Relaxed structures from a DFT study of Ba on Ga's site in GaSb (F-43m)

They can include metastable forms and reference structures, such as a clean host or a free molecule. Learned potentials proposed many of the starting structures, and made any amorphous part.

A periodic cell (BaGa26Sb27, charge -1), relaxed in r2SCAN+rVV10 with forces of up to 0.25 eV/Å left:
54
Lattice="9.157 0 -9.157 0 9.157 -9.157 9.157 9.157 0" pbc="T T T"
Sb 10.522 10.594 -16.996
Sb 13.703 13.748 -16.797
Sb 16.595 16.881 -16.541
Ga 12.135 9.305 -15.328
Ga 9.057 6.197 -15.165
Ga 15.256 12.27 -15.242
Sb 10.691 13.585 -13.917
Sb 13.75 10.686 -13.757
Sb 10.678 7.729 -13.731
Sb 7.621 10.796 -13.685
Sb 16.776 13.765 -13.675
Sb 13.732 16.891 -13.743
Ga 6.086 6.146 -12.207
Ga 12.201 6.226 -12.169
Ga 9.137 9.218 -12.19
Ga 12.238 12.21 -12.232
Ga 9.101 3.108 -12.134
Ga 15.32 9.32 -12.129
Sb 11.602 15.854 -11.605
Sb 10.697 4.646 -10.673
Sb 7.624 7.67 -10.677
Sb 10.675 10.746 -10.668
Sb 4.553 10.75 -10.653
Sb 13.847 13.644 -10.66
Sb 13.758 7.736 -10.647
Sb 7.612 13.83 -10.617
Sb 16.922 10.701 -10.53
Ba 9.477 17.19 -9.736
Ga 6.091 9.194 -9.162
Ga 6.183 3.033 -9.117
Ga 12.145 3.062 -9.099
Ga 3.14 6.006 -9.122
Ga 9.161 6.148 -9.144
Ga 12.201 9.226 -9.122
Ga 9.146 12.255 -9.13
Ga 15.226 6.204 -9.042
Sb 7.619 4.654 -7.601
Sb 4.54 7.691 -7.634
Sb 10.684 7.678 -7.611
Sb 7.616 10.719 -7.614
Sb 13.687 10.804 -7.601
Sb 10.595 13.845 -7.579
Ga 9.135 2.96 -6.243
Ga 3.003 3.167 -6.06
Ga 12.232 6.131 -6.112
Ga 6.095 6.19 -6.076
Ga 9.166 9.205 -6.08
Ga 6.003 0.182 -5.996
Sb 4.556 4.684 -4.547
Sb 7.651 7.696 -4.519
Sb 10.634 10.779 -4.54
Ga 9.154 5.93 -3.227
Ga 3.008 0.082 -3.032
Ga 6.071 3.155 -3.006

A periodic cell (BaGa26Sb27, charge +1), relaxed in r2SCAN+rVV10 with forces of up to 0.11 eV/Å left:
54
Lattice="9.157 0 -9.157 0 9.157 -9.157 9.157 9.157 0" pbc="T T T"
Sb 10.454 10.529 -17.015
Sb 13.62 13.592 -16.81
Sb 16.055 16.516 -16.072
Ga 12.123 9.306 -15.352
Ga 15.241 12.207 -15.247
Ga 9.068 6.103 -15.063
Sb 10.654 13.598 -13.848
Sb 10.678 7.716 -13.743
Sb 13.722 10.666 -13.748
Sb 13.73 16.643 -13.745
Sb 7.664 10.814 -13.623
Sb 16.799 13.595 -13.629
Ga 6.152 6.025 -12.157
Ga 12.187 6.17 -12.208
Ga 9.143 9.164 -12.178
Ga 12.219 12.209 -12.234
Ga 9.152 2.951 -12.093
Ga 15.323 9.299 -12.147
Sb 11.384 16.536 -11.401
Sb 10.683 4.594 -10.71
Sb 7.632 7.624 -10.68
Sb 13.725 7.707 -10.695
Sb 10.666 10.732 -10.686
Sb 13.831 13.598 -10.673
Sb 4.698 10.818 -10.64
Sb 7.684 13.92 -10.629
Sb 16.985 10.521 -10.483
Ga 6.219 2.958 -9.168
Ga 12.071 2.964 -9.169
Ga 3.242 6.107 -9.244
Ga 9.144 6.07 -9.169
Ga 6.144 9.168 -9.162
Ga 12.158 9.157 -9.165
Ga 9.153 12.257 -9.161
Ba 9.137 16.863 -9.162
Ga 15.057 6.097 -9.087
Sb 10.661 7.615 -7.654
Sb 13.598 10.814 -7.69
Sb 10.609 13.933 -7.702
Sb 7.601 4.595 -7.63
Sb 4.575 7.715 -7.636
Sb 7.638 10.733 -7.638
Ga 9.142 2.966 -6.24
Ga 2.995 3.26 -6.163
Ga 12.145 6.024 -6.167
Ga 6.108 6.172 -6.123
Ga 9.16 9.157 -6.147
Ga 5.944 0.417 -5.968
Sb 10.639 10.81 -4.707
Sb 4.568 4.683 -4.589
Sb 7.622 7.708 -4.586
Ga 3.217 0.413 -3.216
Ga 9.231 6.105 -3.25
Ga 6.142 3.258 -3.015

A periodic cell (BaGa26Sb27, atomic moments summing to 0.5 μB), relaxed in r2SCAN+rVV10:
54
Lattice="9.157 0 -9.157 0 9.157 -9.157 9.157 9.157 0" pbc="T T T"
Sb 10.483 10.533 -16.986
Sb 13.614 13.65 -16.804
Sb 16.085 16.34 -16.078
Ga 12.154 9.326 -15.319
Ga 15.251 12.265 -15.246
Ga 9.15 6.076 -15.09
Sb 10.667 13.654 -13.856
Sb 10.692 7.727 -13.736
Sb 13.736 10.725 -13.734
Sb 7.668 10.805 -13.687
Sb 13.727 16.848 -13.741
Sb 16.799 13.664 -13.614
Ga 6.1 6.125 -12.21
Ga 12.2 6.186 -12.192
Ga 9.141 9.196 -12.189
Ga 12.222 12.265 -12.221
Ga 9.129 3.006 -12.083
Ga 15.322 9.327 -12.146
Sb 11.391 16.337 -11.387
Sb 10.688 4.623 -10.687
Sb 7.63 7.651 -10.683
Sb 13.745 7.724 -10.682
Sb 10.688 10.739 -10.688
Sb 13.856 13.658 -10.671
Sb 7.654 13.832 -10.658
Sb 4.63 10.804 -10.637
Sb 16.987 10.547 -10.487
Ga 6.236 3.002 -9.184
Ga 3.224 6.073 -9.162
Ga 9.16 6.128 -9.154
Ga 6.129 9.194 -9.167
Ga 9.161 12.241 -9.152
Ba 9.142 16.905 -9.171
Ga 12.077 2.991 -9.133
Ga 15.099 6.067 -9.143
Ga 12.194 9.198 -9.14
Sb 13.681 10.823 -7.679
Sb 10.658 13.847 -7.655
Sb 7.627 4.624 -7.625
Sb 4.578 7.725 -7.62
Sb 10.684 7.659 -7.629
Sb 7.628 10.738 -7.621
Ga 9.181 2.993 -6.233
Ga 6.037 0.303 -6.055
Ga 3.048 3.195 -6.11
Ga 12.206 6.115 -6.11
Ga 6.123 6.186 -6.111
Ga 9.178 9.199 -6.115
Sb 4.582 4.69 -4.574
Sb 7.631 7.726 -4.566
Sb 10.64 10.823 -4.629
Ga 9.17 6.069 -3.214
Ga 3.104 0.303 -3.112
Ga 6.109 3.176 -3.044

A periodic cell (BaGa26Sb27, atomic moments summing to 0.5 μB), relaxed in r2SCAN+rVV10 with forces of up to 0.15 eV/Å left:
54
Lattice="9.157 0 -9.157 0 9.157 -9.157 9.157 9.157 0" pbc="T T T"
Sb 10.466 10.537 -16.996
Sb 13.57 13.587 -16.813
Sb 15.951 16.138 -15.977
Ga 12.146 9.3 -15.357
Ga 15.235 12.221 -15.257
Ga 9.141 6.012 -15.094
Sb 10.681 7.7 -13.774
Sb 10.658 13.669 -13.828
Sb 13.753 16.804 -13.801
Sb 13.722 10.68 -13.746
Sb 7.663 10.786 -13.729
Sb 16.781 13.611 -13.608
Ga 12.204 6.173 -12.224
Ga 9.136 9.179 -12.23
Ga 15.328 9.293 -12.167
Ga 12.211 12.234 -12.241
Ga 15.251 15.262 -12.208
Ga 9.152 2.967 -12.103
Sb 11.173 16.649 -11.196
Sb 10.686 4.613 -10.716
Sb 7.629 7.645 -10.708
Sb 13.756 7.69 -10.695
Sb 10.68 10.708 -10.713
Sb 4.641 10.797 -10.69
Sb 13.793 13.683 -10.7
Sb 7.676 13.833 -10.688
Sb 16.955 10.563 -10.508
Ga 6.195 3.031 -9.224
Ga 12.059 2.951 -9.187
Ga 15.066 5.985 -9.161
Ga 3.172 6.137 -9.237
Ga 9.152 6.112 -9.18
Ga 6.125 9.191 -9.198
Ga 12.199 9.177 -9.17
Ga 9.161 12.229 -9.181
Ba 8.926 16.943 -9.008
Sb 7.617 4.616 -7.651
Sb 10.68 7.645 -7.659
Sb 4.581 7.715 -7.655
Sb 7.628 10.729 -7.651
Sb 13.686 10.801 -7.709
Sb 10.657 13.856 -7.712
Ga 9.182 3.014 -6.236
Ga 3.047 3.199 -6.166
Ga 6.084 0.25 -6.136
Ga 12.172 6.086 -6.13
Ga 6.123 6.188 -6.138
Ga 9.174 9.188 -6.148
Sb 10.66 10.807 -4.677
Sb 4.581 4.682 -4.613
Sb 7.639 7.711 -4.595
Ga 3.219 0.287 -3.259
Ga 9.217 6.123 -3.188
Ga 6.127 3.185 -3.083

A periodic cell (BaGa26Sb27, charge -1), relaxed in r2SCAN+rVV10 with forces of up to 0.21 eV/Å left:
54
Lattice="9.157 0 -9.157 0 9.157 -9.157 9.157 9.157 0" pbc="T T T"
Ga 12.125 12.144 -18.25
Ga 15.267 15.308 -18.139
Sb 10.499 10.432 -17.075
Sb 13.7 13.689 -16.789
Sb 16.681 16.853 -16.509
Ga 9.177 12.005 -15.453
Ga 12.145 9.285 -15.319
Ga 12.24 15.243 -15.258
Ga 15.271 12.248 -15.213
Ga 9.086 6.169 -15.099
Sb 10.717 13.495 -13.941
Sb 10.721 7.706 -13.692
Sb 7.651 10.748 -13.688
Sb 13.758 10.669 -13.732
Sb 13.703 16.875 -13.729
Sb 16.737 13.79 -13.643
Ga 9.171 14.973 -12.425
Ga 6.042 6.157 -12.158
Ga 9.164 9.191 -12.168
Ga 12.262 12.196 -12.188
Ga 9.115 3.18 -12.141
Ga 12.261 6.222 -12.129
Ga 15.356 9.34 -12.102
Sb 11.553 15.879 -11.553
Sb 7.634 7.656 -10.657
Sb 4.552 10.708 -10.661
Sb 10.735 4.651 -10.643
Sb 13.829 7.722 -10.599
Sb 10.705 10.711 -10.639
Sb 13.77 13.703 -10.595
Sb 7.619 13.759 -10.614
Sb 16.886 10.851 -10.528
Ba 9.178 17.204 -9.987
Ga 6.131 3.111 -9.076
Ga 3.052 6.081 -9.06
Ga 9.173 6.14 -9.126
Ga 6.092 9.174 -9.145
Ga 12.244 9.207 -9.09
Ga 9.172 12.221 -9.105
Sb 7.666 4.632 -7.559
Sb 4.567 7.672 -7.592
Sb 10.708 7.658 -7.592
Sb 7.618 10.699 -7.599
Sb 13.718 10.786 -7.565
Sb 10.583 13.827 -7.537
Ga 9.18 9.187 -6.073
Ga 6.029 0.12 -5.986
Ga 3.019 3.155 -6.049
Ga 6.124 6.165 -6.046
Sb 4.578 4.66 -4.526
Sb 7.682 7.674 -4.495
Sb 10.611 10.799 -4.537
Ga 2.965 0.082 -3.046
Ga 6.083 3.098 -3.017

A periodic cell (BaGa26Sb27, charge -1), relaxed in r2SCAN+rVV10 with forces of up to 0.13 eV/Å left:
54
Lattice="9.157 0 -9.157 0 9.157 -9.157 9.157 9.157 0" pbc="T T T"
Sb 10.49 10.546 -16.977
Sb 13.619 13.704 -16.801
Sb 16.068 16.149 -16.048
Ga 12.166 9.337 -15.307
Ga 15.26 12.294 -15.255
Ga 12.256 15.346 -15.217
Ga 9.214 6.06 -15.136
Sb 10.672 13.71 -13.849
Sb 13.718 17.039 -13.751
Sb 10.701 7.727 -13.743
Sb 7.669 10.796 -13.74
Sb 13.738 10.761 -13.733
Sb 16.792 13.728 -13.625
Ga 15.195 15.365 -12.271
Ga 12.197 6.187 -12.185
Ga 9.131 9.205 -12.212
Ga 15.313 9.341 -12.155
Ga 12.215 12.294 -12.211
Ga 9.09 3.039 -12.094
Sb 11.421 16.148 -11.403
Sb 10.68 4.631 -10.679
Sb 7.614 7.668 -10.699
Sb 13.753 7.727 -10.688
Sb 10.693 10.725 -10.696
Sb 13.847 13.72 -10.674
Sb 7.627 13.763 -10.686
Sb 4.572 10.793 -10.642
Sb 16.984 10.559 -10.49
Ga 6.227 3.034 -9.22
Ga 15.138 6.056 -9.193
Ga 9.156 6.161 -9.158
Ga 6.103 9.204 -9.18
Ga 9.159 12.218 -9.154
Ba 9.146 16.916 -9.168
Ga 12.088 3.019 -9.101
Ga 3.178 6.057 -9.098
Ga 12.213 9.211 -9.13
Sb 13.74 10.813 -7.681
Sb 7.637 4.632 -7.633
Sb 4.573 7.724 -7.611
Sb 10.693 7.673 -7.62
Sb 7.619 10.724 -7.618
Sb 10.693 13.755 -7.62
Ga 9.213 3.023 -6.22
Ga 6.13 0.212 -6.147
Ga 3.089 3.124 -6.07
Ga 6.131 6.187 -6.114
Ga 9.185 9.211 -6.098
Sb 4.585 4.69 -4.571
Sb 7.626 7.729 -4.559
Sb 10.634 10.817 -4.574
Ga 9.12 6.058 -3.175
Ga 6.079 3.115 -3.074
Ga 3.005 0.212 -3.028

A periodic cell (BaGa63Sb64, charge +1), relaxed in r2SCAN+rVV10:
128
Lattice="-12.2093 0 12.2093 0 12.2093 12.2093 -12.2093 12.2093 0" pbc="T T T"
Ga -6.025 6.026 0.027
Ga -9.161 6.22 3.046
Ga -6.148 3.123 3.073
Ga -3.196 0.328 3.191
Ga -12.257 9.128 3.223
Sb -4.586 4.624 4.586
Sb -7.623 7.709 4.584
Sb -10.675 10.754 4.574
Sb -13.692 13.85 4.65
Ga -0.029 6.024 6.025
Ga -6.101 0 6.102
Ga -9.132 3.121 6.062
Ga -3.075 3.121 6.149
Ga -6.103 6.161 6.103
Ga -15.237 9.135 6.134
Ga -9.181 9.195 6.111
Ga -12.222 12.221 6.126
Ga -6.105 12.21 6.105
Ga -12.179 6.021 6.185
Sb -7.619 4.626 7.622
Sb -10.686 7.64 7.635
Sb -4.583 7.706 7.625
Sb -13.735 10.691 7.642
Sb -7.647 10.712 7.644
Sb -16.793 13.744 7.625
Sb -10.697 13.767 7.64
Sb -13.751 16.843 7.672
Ga -9.002 0.324 9.005
Ga -6.059 3.122 9.136
Ga -12.255 3.017 9.243
Ga -15.251 6.11 9.165
Ga -9.161 6.121 9.161
Ga -3.043 6.223 9.165
Ga -18.285 9.137 9.182
Ga -12.21 9.159 9.165
Ga -6.114 9.194 9.177
Ga -15.263 12.224 9.154
Ga -9.173 12.243 9.17
Ga -12.223 15.286 9.168
Sb -10.683 4.584 10.682
Sb -13.73 7.636 10.688
Sb -7.634 7.64 10.687
Sb -16.775 10.692 10.682
Sb -10.683 10.691 10.683
Sb -4.576 10.751 10.671
Sb -13.733 13.744 10.685
Sb -7.643 13.767 10.694
Sb -19.767 13.851 10.727
Sb -16.743 16.842 10.668
Sb -10.688 16.816 10.686
Sb -13.695 19.957 10.724
Ga -15.175 3.02 12.16
Ga -6.185 6.019 12.18
Ga -12.21 6.099 12.209
Ga -21.201 9.132 12.162
Ga -15.253 9.16 12.208
Ga -9.165 9.158 12.209
Ga -18.29 12.223 12.196
Ga -12.209 12.209 12.209
Ga -6.129 12.22 12.216
Ga -15.247 15.286 12.198
Ga -9.17 15.286 12.221
Ga -12.209 18.346 12.209
Ba -12.216 23.051 12.214
Ga -9.245 3.019 12.257
Ga -3.226 9.129 12.258
Sb -23.048 13.618 13.58
Sb -13.736 4.583 13.737
Sb -16.784 7.643 13.732
Sb -10.688 7.635 13.73
Sb -13.735 10.691 13.735
Sb -7.642 10.691 13.735
Sb -19.842 10.754 13.743
Sb -10.684 13.743 13.734
Sb -16.777 13.767 13.723
Sb -4.654 13.849 13.687
Sb -19.894 16.743 13.741
Sb -13.729 16.817 13.732
Sb -7.672 16.842 13.748
Sb -16.893 19.726 13.729
Sb -10.72 19.952 13.699
Sb -14.41 22.56 14.411
Ga -12.159 3.02 15.175
Ga -6.133 9.135 15.236
Ga -18.305 9.198 15.239
Ga -15.246 12.244 15.246
Ga -21.423 12.344 15.203
Ga -12.194 15.287 15.249
Ga -15.256 6.123 15.256
Ga -9.165 6.112 15.253
Ga -12.209 9.159 15.252
Ga -9.152 12.224 15.264
Ga -18.32 15.261 15.262
Ga -15.268 18.31 15.272
Sb -22.886 16.745 16.735
Sb -10.665 16.841 16.747
Sb -13.732 7.642 16.784
Sb -16.772 10.714 16.773
Sb -10.681 10.69 16.774
Sb -19.836 13.735 16.792
Sb -7.623 13.745 16.793
Sb -13.722 13.768 16.776
Sb -16.789 16.781 16.791
Sb -19.84 19.836 16.788
Sb -16.779 22.85 16.779
Sb -13.727 19.729 16.894
Ga -9.183 9.136 18.286
Ga -15.239 9.196 18.306
Ga -12.197 12.221 18.287
Ga -21.367 15.261 18.308
Ga -15.261 15.26 18.322
Ga -18.314 18.307 18.314
Sb -22.9 19.731 19.738
Sb -13.743 10.754 19.842
Sb -16.79 13.734 19.838
Sb -10.725 13.846 19.766
Sb -19.838 16.782 19.839
Sb -16.788 19.835 19.841
Sb -19.84 22.85 19.84
Sb -13.738 16.742 19.893
Ga -12.158 9.133 21.198
Ga -15.201 12.343 21.426
Ga -18.307 15.261 21.366
Ga -21.358 18.312 21.359
Sb -22.227 22.576 22.229
Sb -16.735 16.745 22.887
Sb -19.738 19.734 22.9
Sb -13.578 13.62 23.05

A periodic cell (BaGa63Sb64, charge -1), relaxed in r2SCAN+rVV10 with forces of up to 0.17 eV/Å left:
128
Lattice="-12.2093 0 12.2093 0 12.2093 12.2093 -12.2093 12.2093 0" pbc="T T T"
Ga -6.013 6.006 0.009
Ga -9.181 6.142 3.049
Ga -3.2 0.06 3.192
Sb -4.585 4.587 4.577
Sb -7.639 7.648 4.578
Sb -10.694 10.695 4.557
Sb -13.752 13.761 4.593
Ga -0.015 5.971 5.974
Ga -6.076 0.029 6.066
Ga -9.168 3.054 6.114
Ga -3.059 3.078 6.125
Ga -6.11 6.114 6.102
Ga -9.175 9.179 6.097
Ga -12.22 12.209 6.094
Ga -6.104 12.191 6.09
Sb -7.635 4.585 7.631
Sb -10.684 7.633 7.625
Sb -4.586 7.65 7.633
Sb -13.74 10.681 7.626
Sb -7.632 10.683 7.633
Sb -16.788 13.741 7.625
Sb -10.689 13.732 7.623
Sb -13.741 16.807 7.64
Ga -9.122 0.031 9.103
Ga -6.115 3.047 9.156
Ga -9.164 6.111 9.163
Ga -3.059 6.139 9.17
Ga -12.216 9.154 9.153
Ga -6.094 9.183 9.177
Ga -15.27 12.207 9.151
Ga -9.161 12.214 9.156
Ga -12.212 15.264 9.151
Sb -10.681 4.574 10.681
Sb -13.74 7.626 10.681
Sb -7.625 7.634 10.681
Sb -16.791 10.67 10.669
Sb -10.684 10.679 10.68
Sb -4.548 10.698 10.7
Sb -13.738 13.733 10.677
Sb -7.63 13.734 10.684
Sb -19.865 13.754 10.696
Sb -16.788 16.785 10.676
Sb -10.683 16.789 10.678
Sb -13.75 19.885 10.72
Ba -11.91 23.403 11.59
Ga -12.214 6.095 12.205
Ga -6.128 6.076 12.204
Ga -15.268 9.152 12.205
Ga -9.158 9.154 12.211
Ga -18.332 12.193 12.184
Ga -12.211 12.207 12.207
Ga -6.1 12.211 12.214
Ga -3.041 15.247 12.209
Ga -15.267 15.256 12.208
Ga -9.157 15.266 12.209
Ga -12.21 18.321 12.205
Ga -9.049 21.244 12.207
Ga -21.423 15.232 12.267
Ga -15.286 21.405 12.327
Sb -22.995 13.621 13.608
Sb -13.744 4.576 13.741
Sb -16.789 7.622 13.733
Sb -10.687 7.624 13.732
Sb -19.868 10.693 13.733
Sb -13.737 10.677 13.732
Sb -7.632 10.683 13.735
Sb -16.8 13.718 13.718
Sb -10.682 13.733 13.734
Sb -19.853 16.765 13.723
Sb -13.735 16.785 13.732
Sb -7.65 16.813 13.736
Sb -16.816 19.794 13.728
Sb -4.609 13.766 13.751
Sb -10.737 19.888 13.751
Sb -13.935 22.942 13.974
Ga -6.114 9.133 15.247
Ga -18.324 9.163 15.244
Ga -21.423 12.276 15.215
Ga -24.411 15.169 15.168
Ga -21.375 18.287 15.247
Ga -15.263 6.114 15.263
Ga -12.21 9.151 15.261
Ga -15.263 12.21 15.253
Ga -9.157 12.209 15.267
Ga -18.323 15.246 15.25
Ga -12.21 15.259 15.263
Ga -6.142 15.29 15.265
Ga -15.271 18.3 15.266
Ga -12.314 21.391 15.311
Sb -22.894 16.683 16.695
Sb -13.737 7.625 16.79
Sb -16.778 10.671 16.777
Sb -10.679 10.674 16.786
Sb -19.836 13.703 16.769
Sb -13.733 13.726 16.789
Sb -7.638 13.748 16.788
Sb -16.791 16.763 16.778
Sb -10.684 16.791 16.785
Sb -19.843 19.813 16.768
Sb -13.746 19.798 16.82
Sb -16.841 22.856 16.825
Ga -15.247 9.168 18.329
Ga -12.2 12.2 18.321
Ga -21.361 15.232 18.284
Ga -15.263 15.253 18.314
Ga -18.311 18.298 18.304
Ga -12.211 18.299 18.328
Ga -21.341 21.354 18.299
Ga -15.265 21.352 18.318
Sb -22.88 19.661 19.667
Sb -16.785 13.706 19.818
Sb -19.83 16.747 19.815
Sb -13.743 16.791 19.832
Sb -16.789 19.827 19.836
Sb -19.771 22.934 19.762
Sb -13.732 10.7 19.876
Sb -10.718 13.762 19.857
Ga -24.405 21.18 21.188
Ga -18.302 15.232 21.346
Ga -21.339 18.277 21.343
Ga -18.32 21.354 21.344
Ga -15.232 12.298 21.42
Ga -12.273 15.282 21.39
Ga -15.265 18.306 21.363
Sb -21.97 21.966 21.956
Sb -16.75 16.728 22.873
Sb -19.717 19.705 22.902
Sb -13.697 13.764 22.961

A periodic cell (BaGa63Sb64, charge +1), relaxed in r2SCAN+rVV10:
128
Lattice="-12.2093 0 12.2093 0 12.2093 12.2093 -12.2093 12.2093 0" pbc="T T T"
Ga -6.032 6.034 0.021
Ga -9.158 6.215 3.046
Ga -6.152 3.124 3.075
Ga -3.2 0.31 3.198
Ga -12.256 9.123 3.224
Sb -4.585 4.622 4.583
Sb -7.623 7.701 4.585
Sb -10.673 10.748 4.577
Sb -13.7 13.853 4.644
Ga -0.021 6.033 6.032
Ga -6.104 0.018 6.104
Ga -9.136 3.127 6.057
Ga -6.104 6.154 6.105
Ga -15.243 9.143 6.13
Ga -9.175 9.196 6.113
Ga -12.222 12.226 6.121
Ga -6.104 12.204 6.104
Ga -3.076 3.125 6.152
Ga -12.186 6.03 6.18
Sb -7.624 4.621 7.625
Sb -10.683 7.639 7.63
Sb -4.585 7.702 7.623
Sb -13.734 10.69 7.64
Sb -7.645 10.713 7.646
Sb -16.786 13.743 7.635
Sb -10.693 13.763 7.637
Sb -13.744 16.842 7.672
Ga -9 0.31 9.001
Ga -6.056 3.128 9.136
Ga -12.261 3.026 9.24
Ga -15.254 6.11 9.163
Ga -9.161 6.125 9.162
Ga -3.047 6.215 9.159
Ga -18.289 9.145 9.177
Ga -12.208 9.16 9.163
Ga -6.114 9.195 9.175
Ga -15.259 12.221 9.159
Ga -9.172 12.241 9.169
Ga -12.219 15.285 9.167
Sb -10.679 4.582 10.68
Sb -13.733 7.635 10.686
Sb -7.63 7.639 10.684
Sb -16.777 10.691 10.685
Sb -10.682 10.691 10.682
Sb -4.578 10.746 10.674
Sb -13.731 13.744 10.686
Sb -7.639 13.763 10.69
Sb -19.773 13.854 10.718
Sb -16.741 16.844 10.674
Sb -10.689 16.813 10.688
Sb -13.702 19.947 10.712
Ga -15.179 3.029 12.155
Ga -6.179 6.03 12.186
Ga -12.209 6.101 12.208
Ga -21.193 9.127 12.162
Ga -15.256 9.16 12.211
Ga -9.163 9.16 12.208
Ga -18.296 12.227 12.197
Ga -12.209 12.211 12.21
Ga -6.123 12.226 12.22
Ga -15.248 15.285 12.201
Ga -9.169 15.285 12.218
Ga -12.209 18.348 12.209
Ba -12.211 23.094 12.21
Ga -9.24 3.026 12.262
Ga -3.224 9.122 12.255
Sb -23.017 13.619 13.612
Sb -13.739 4.583 13.739
Sb -16.789 7.64 13.735
Sb -10.686 7.634 13.732
Sb -19.839 10.748 13.746
Sb -13.736 10.691 13.736
Sb -7.639 10.689 13.733
Sb -10.685 13.744 13.732
Sb -16.779 13.764 13.725
Sb -4.644 13.852 13.697
Sb -19.884 16.749 13.746
Sb -13.727 16.812 13.73
Sb -7.672 16.841 13.743
Sb -16.884 19.733 13.742
Sb -10.713 19.949 13.702
Sb -14.422 22.533 14.421
Ga -12.155 3.028 15.179
Ga -6.129 9.143 15.243
Ga -18.305 9.197 15.244
Ga -15.248 12.243 15.248
Ga -21.408 12.329 15.218
Ga -15.256 6.127 15.256
Ga -9.163 6.111 15.255
Ga -12.21 9.16 15.255
Ga -9.157 12.221 15.259
Ga -18.32 15.262 15.266
Ga -12.197 15.286 15.251
Ga -15.27 18.301 15.272
Sb -22.882 16.75 16.744
Sb -10.672 16.846 16.743
Sb -13.734 7.64 16.789
Sb -16.771 10.713 16.771
Sb -10.684 10.691 16.777
Sb -19.832 13.734 16.797
Sb -7.636 13.743 16.786
Sb -13.724 13.763 16.78
Sb -16.792 16.78 16.793
Sb -19.842 19.836 16.787
Sb -16.8 22.856 16.8
Sb -13.741 19.733 16.886
Ga -9.177 9.145 18.289
Ga -15.244 9.197 18.305
Ga -12.196 12.226 18.296
Ga -21.363 15.263 18.307
Ga -15.265 15.261 18.321
Ga -18.314 18.313 18.314
Sb -22.887 19.737 19.744
Sb -13.744 10.747 19.84
Sb -16.796 13.733 19.832
Sb -10.718 13.853 19.774
Sb -19.835 16.782 19.835
Sb -16.787 19.836 19.842
Sb -19.829 22.858 19.829
Sb -13.745 16.748 19.884
Ga -12.16 9.127 21.194
Ga -15.219 12.327 21.409
Ga -18.307 15.263 21.362
Ga -21.357 18.304 21.357
Sb -22.205 22.536 22.207
Sb -16.745 16.751 22.882
Sb -19.744 19.737 22.886
Sb -13.612 13.619 23.016

A periodic cell (BaGa63Sb64, atomic moments summing to 0.5 μB), relaxed in r2SCAN+rVV10:
128
Lattice="-12.2093 0 12.2093 0 12.2093 12.2093 -12.2093 12.2093 0" pbc="T T T"
Ga -6.027 6.029 0.006
Ga -3.149 0.193 3.144
Ga -6.13 3.083 3.065
Ga -9.15 6.151 3.058
Ga -12.213 9.085 3.197
Sb -4.582 4.6 4.578
Sb -7.626 7.669 4.583
Sb -10.669 10.726 4.574
Sb -13.703 13.808 4.603
Ga -0.008 6.025 6.025
Ga -6.107 0.009 6.106
Ga -9.146 3.085 6.081
Ga -3.068 3.081 6.124
Ga -6.105 6.126 6.104
Ga -15.264 9.164 6.104
Ga -9.173 9.176 6.11
Ga -12.224 12.213 6.11
Ga -6.104 12.201 6.106
Ga -12.204 6.029 6.183
Sb -7.63 4.6 7.628
Sb -10.687 7.631 7.633
Sb -4.583 7.669 7.625
Sb -13.74 10.684 7.635
Sb -7.639 10.692 7.639
Sb -16.791 13.738 7.629
Sb -10.689 13.744 7.628
Sb -13.742 16.808 7.641
Ga -9.067 0.193 9.064
Ga -6.085 3.083 9.144
Ga -3.061 6.149 9.148
Ga -15.267 6.12 9.153
Ga -9.164 6.114 9.163
Ga -18.316 9.164 9.156
Ga -12.212 9.159 9.159
Ga -6.11 9.175 9.173
Ga -15.265 12.216 9.155
Ga -9.165 12.224 9.162
Ga -12.217 15.269 9.157
Sb -10.684 4.579 10.686
Sb -13.736 7.633 10.683
Sb -7.634 7.629 10.687
Sb -16.784 10.684 10.68
Sb -10.684 10.685 10.682
Sb -4.574 10.726 10.669
Sb -13.736 13.737 10.683
Sb -7.631 13.742 10.686
Sb -19.815 13.809 10.716
Sb -16.775 16.81 10.678
Sb -10.682 16.791 10.681
Sb -13.721 19.877 10.696
Ga -6.185 6.024 12.202
Ga -12.209 6.107 12.21
Ga -21.22 9.085 12.205
Ga -3.203 9.08 12.211
Ga -15.261 9.159 12.207
Ga -9.16 9.159 12.21
Ga -18.309 12.213 12.196
Ga -12.211 12.209 12.209
Ga -6.113 12.213 12.223
Ga -15.261 15.269 12.203
Ga -9.16 15.268 12.214
Ga -12.21 18.311 12.209
Ba -12.214 23.107 12.198
Ga -21.447 15.224 12.262
Sb -23.006 13.617 13.623
Sb -13.733 4.579 13.734
Sb -16.785 7.63 13.731
Sb -10.682 7.635 13.736
Sb -13.737 10.685 13.735
Sb -7.637 10.683 13.739
Sb -16.789 13.743 13.73
Sb -10.684 13.736 13.734
Sb -4.608 13.809 13.7
Sb -13.736 16.79 13.736
Sb -7.644 16.81 13.737
Sb -16.888 19.74 13.735
Sb -10.698 19.879 13.719
Sb -19.844 10.724 13.75
Sb -19.894 16.74 13.75
Sb -14.422 22.371 14.417
Ga -18.309 9.176 15.247
Ga -21.401 12.311 15.227
Ga -24.367 15.225 15.183
Ga -15.256 6.115 15.255
Ga -9.155 6.116 15.264
Ga -12.209 9.16 15.259
Ga -6.106 9.161 15.262
Ga -15.256 12.225 15.255
Ga -9.155 12.216 15.265
Ga -18.317 15.26 15.266
Ga -12.203 15.269 15.26
Ga -15.267 18.31 15.267
Sb -22.877 16.741 16.735
Sb -13.731 7.63 16.785
Sb -16.779 10.692 16.779
Sb -10.68 10.683 16.782
Sb -19.83 13.734 16.797
Sb -13.73 13.743 16.788
Sb -7.63 13.738 16.791
Sb -16.792 16.787 16.789
Sb -10.68 16.813 16.773
Sb -19.837 19.849 16.791
Sb -16.816 22.914 16.812
Sb -13.735 19.744 16.884
Ga -15.246 9.176 18.309
Ga -9.158 9.161 18.313
Ga -12.196 12.214 18.307
Ga -21.362 15.261 18.31
Ga -15.268 15.261 18.315
Ga -18.315 18.317 18.314
Sb -22.894 19.74 19.74
Sb -13.749 10.726 19.845
Sb -16.796 13.736 19.832
Sb -10.717 13.81 19.811
Sb -19.839 16.787 19.837
Sb -16.794 19.852 19.834
Sb -19.82 22.913 19.816
Sb -13.754 16.744 19.891
Ga -12.205 9.081 21.215
Ga -15.226 12.313 21.403
Ga -12.261 15.232 21.442
Ga -18.313 15.261 21.361
Ga -21.361 18.312 21.361
Sb -22.204 22.364 22.202
Sb -16.738 16.745 22.874
Sb -19.744 19.744 22.893
Sb -13.625 13.631 23.004
Ga -15.188 15.232 24.367
